{"compound": "ZnHfZr", "space_group": "I4mm", "method": "HSE06", "atomic volume [A^3/atom]": 20.3}
{"compound": "Ag3Ga", "space_group": "Pm-3m", "method": "HSE06", "atomic volume [A^3/atom]": 17.3}
{"compound": "CuZnHf4", "space_group": "P4/mmm", "method": "PBEsol", "atomic volume [A^3/atom]": 18.6}
{"compound": "ordered Cd0.2Zn0.8O", "space_group": "R3m", "system": "+1% biaxial strain in the (0001) plane", "method": "HSE06", "atomic volume [A^3/atom]": 12.9}
{"compound": "B4NPAs2", "space_group": "Pm", "method": "HSE06", "atomic volume [A^3/atom]": 11.0}
{"compound": "LuScTe3", "space_group": "Cmc2_1", "method": "r2SCAN+rVV10", "atomic volume [A^3/atom]": 31.9}
{"compound": "L21 InPd2Mn", "method": "PBEsol", "atomic volume [A^3/atom]": 15.7}
{"compound": "AlZnMg6", "space_group": "Pm-3", "method": "MS-PBEl", "atomic volume [A^3/atom]": 21.0}
{"compound": "ordered Hg0.5Zn0.5Te", "space_group": "I-42d", "method": "PET-OMAD-S (machine-learned potential)", "atomic volume [A^3/atom]": 31.1}
{"compound": "IrTaZrSi2", "space_group": "F222", "method": "HSE06", "remark": "doubtful: it relaxed to a cell whose proportions differ from the given one's by over 8%", "atomic volume [A^3/atom]": 16.6}
{"compound": "AgPbBr3", "space_group": "Pm", "method": "PBEsol", "atomic volume [A^3/atom]": 35.7}
{"compound": "AlZn2PdY4", "space_group": "R-3m", "method": "PET-OMat-S (machine-learned potential)", "atomic volume [A^3/atom]": 22.7}
{"compound": "ZnAgSb", "space_group": "P4/nmm", "method": "PBEsol", "atomic volume [A^3/atom]": 19.8}
{"compound": "SnRuHf", "space_group": "F-43m", "method": "HISS+SOC", "atomic volume [A^3/atom]": 20.7}
{"compound": "InTi5", "space_group": "P-62m", "system": "+1% biaxial strain in the (0001) plane", "method": "HSE06", "atomic volume [A^3/atom]": 18.0}
{"compound": "Ga3InN3As", "space_group": "Cm", "method": "PBEsol", "atomic volume [A^3/atom]": 14.6}
{"compound": "AlLaB2O6", "space_group": "R-3", "method": "PBEsol", "atomic volume [A^3/atom]": 10.5}
{"compound": "orthorhombic AgCNS", "system": "-2% biaxial strain in the (001) plane", "method": "LDA", "atomic volume [A^3/atom]": 18.1, "measured": "unstrained AgCNS (Pnnm): volume = 20.16 Å³/atom (diffraction)"}
{"compound": "Al2NiRu2", "space_group": "I4mm", "method": "PBEsol", "atomic volume [A^3/atom]": 12.7}
{"compound": "InSn3N", "space_group": "Pm-3m", "method": "HSE06", "atomic volume [A^3/atom]": 22.1}
{"compound": "ordered Ge0.125Si0.875", "space_group": "P-4m2", "system": "-4.5% uniaxial strain along [001]", "method": "WC", "atomic volume [A^3/atom]": 20.1}
{"compound": "Co6FeMnB4", "space_group": "Amm2", "method": "MACE-MPA-0 (machine-learned potential)", "atomic volume [A^3/atom]": 8.7}
{"compound": "La3CuGa2", "space_group": "P4/mmm", "method": "SOGGA", "atomic volume [A^3/atom]": 24.3}
{"compound": "Zr3S3SeTe2", "space_group": "Cm", "system": "-3% biaxial strain in the (001) plane", "method": "optPBE-vdW", "atomic volume [A^3/atom]": 26.2}
{"compound": "Zn5S3SeTe", "space_group": "R3m", "system": "+3% biaxial strain in the (10-10) plane", "method": "LDA", "atomic volume [A^3/atom]": 21.7}
{"compound": "Fe5Hf", "space_group": "F-43m", "method": "PET-OMat-S (machine-learned potential)", "atomic volume [A^3/atom]": 12.9}
{"compound": "CaF2-type NiSi2", "system": "+1.2% biaxial strain in the (111) plane", "method": "HSE06", "atomic volume [A^3/atom]": 13.2, "measured": "unstrained NiSi2 (Fm-3m): volume = 13.17 Å³/atom (diffraction)"}
{"compound": "W4TaHfC4", "space_group": "P2/m", "method": "r2SCAN", "atomic volume [A^3/atom]": 12.1}
{"compound": "Na2Li3InO4", "space_group": "C2", "method": "HSE06", "atomic volume [A^3/atom]": 12.3}
{"compound": "Al2Cd3ZnSrBaSi2", "space_group": "P1", "method": "r2SCAN", "atomic volume [A^3/atom]": 23.1}
{"compound": "Pd8Mo3Nb", "space_group": "C2/m", "method": "mBEEF", "atomic volume [A^3/atom]": 14.7}
{"compound": "NbRu3", "space_group": "R-3m", "method": "SevenNet-0 (machine-learned potential)", "atomic volume [A^3/atom]": 14.9}